Calculated properties

compound  symmetry  system  functional  remark  result  measured
Ca7Sn3O2 (010) surface  Cmmm  -  RPBE  -  E_ads(N) from RPBE 0.36 eV  -
Ba2Ca(BO3)2  C2/m  -  r2SCAN+rVV10  -  magnetic moment per atom 0.0 μ_B/atom  -
Fe2Co3Al  P-3m1  -  r²SCAN  58% if the elements aren't told apart  surface area fraction of the dominant form on the equilibrium crystal shape 32 %  -
Li2RhGa  F-43m  -  r²SCAN  -  volumetric mass density 5.91 g/cm3; signed distance to the hull of all other phases (positive above) -45 meV atom⁻¹; cohesive energy of the solid 3.35 eV/atom; total DOS at the Fermi energy 0.31 per eV per atom  -
Ag7CuCd4Si4S16  I-4  -  r2SCANh  -  computed Eg 2.0 eV  -
Sc16HfGe15O56  R-3m  -  r²SCAN  -  formation energy from the elements -2.8 eV/atom  -
NiRh3 (112) surface  I4/mmm  -  r²SCAN  -  surface energy σ 2.1 J/m2  -
ZrRu3B  Pm-3m  -  r²SCAN  -  volume 14 Å3/atom  -
OsIn3  P4_2/mnm  -  r2SCAN+rVV10  -  volume 22 Å3/atom  -
Ca2SnO4  Pbam  -  r²SCAN  -  bulk modulus 132 GPa  bulk modulus 125 GPa (orthorhombic Pb2PtO4-type, 300 K, high-pressure synchrotron powder XRD)
Hf3Ge2 (211) surface  P4/mbm  -  r²SCAN  -  workfunction 3.9 eV  -
K2HgSnSe4  I-42m  -  HSE  -  computed minimum direct band gap 2.47 eV; computed energy gap including spin-orbit interaction 2.33 eV  K2HgSnSe4 (tetragonal): band gap 2.01 eV
Zr4CoAg  P4/mmm  -  r²SCAN  -  bulk modulus 111 GPa  -
Hf4O (010) surface  Cmce  -  r2SCAN+rVV10  -  surface energy σ 2.2 J/m2  -
RbNa2Bi  Pmmn  interstitial Ni  the study of a defect (r2SCAN+rVV10, against HSE06's band edges)  -  E_f(defect) at EF = (EV + EC)/2 for the most favorable chemical potentials 1.57 eV; ΔEf of the interstitial (EF at mid-gap, μ of the pure element) 1.57 eV  -
Ca8Ge7VO24  P-1  -  r2SCANh  -  volume 10 Å3/atom  -
Sc3ZrN4  Cmmm  -  r2SCAN+rVV10  -  formation energy from the elements -2.2 eV/atom  -
Th4Si3S  I4/mmm  -  r²SCAN  -  formation energy from the elements -1.1 eV/atom  -
MgCd7Te8  F-43m  Ge_Cd  the study of a defect in HSE06 (with r2SCAN+rVV10's lattice and size correction)  -  EC − ED (HSE06) 0.92 eV; HSE06 depth of the defect's deepest level from the nearer band edge 0.84 eV  -
MgCdSe2 (102) surface  I-42d  -  r2SCAN+rVV10  -  surface energy σ 0.6 J/m2  -
NiAs-type AlP (11-22) surface  -  -  r²SCAN  -  surface energy σ 0.8 J/m2  -
Cd2Zn2TeSe3  C2  Va_Zn[0]  r2SCAN+rVV10  -  ΔM_tot per vacancy 0.00 μ_B  -
La5Si3  P63/mcm  (0001) surface  r2SCAN+rVV10  -  surface energy σ 0.9 J/m2  -
Rb16MnFe15F48  Fmmm  -  HSE  -  formation energy from the elements -2.8 eV/atom  -